Simulation summary

compound, space group, system, functional, result, expt.
FeSi-type RuSi, "P213, No. 198", -, r2SCAN meta-GGA, volume 13.0 Å³/atom, -
Ta-Mo-Cu-Al compound TaMoCuAl5, "P4/mmm, No. 123", -, EAM (force field), volume 16.1 Å³/atom, -
β-Fe2PO5, I41/amd, +0.5% uniaxial strain along [110], r2SCAN meta-GGA, "density of states within about 0.4 eV of the Fermi level 0.138 states/eV per atom; largest spin moment on one atom 3.901 μB; energy relative to the unstrained cell 0.153 meV/atom; uniaxial stress, positive in tension 1.010 GPa", "unstrained Fe2PO5 (Pnma): ordered moment = 4.22 μB (for Fe, the larger of two iron sites, at 12.1 K)"
ordered Ge0.5625Si0.4375, "Pm, No. 6", -, GGA-PBEsol, volume 21.4 Å³/atom, -